Calculated properties

We ran PET-OMAD-S (machine-learned potential) on La₃ScLu₄S₁₂ [Pm] and found that its V/N is 22.9 Å3/atom.

When Cs4BeAs2 [R-3m] is calculated with PBE0+SOC, the V/N is 43.6 Å3/atom.

We ran r²SCAN+SOC on YbAl₂Ge₂ [P3̄m1] and found that its V/N is 20.7 Å3/atom. Experiment gives YbAl2Ge2 (P-3m1) a volume of 21.34 Å³/atom (293 K, diffraction).

We ran r²SCAN on La₃Au₃As₂PH₃ [R3] and found that its V/N is 18.5 Å3/atom.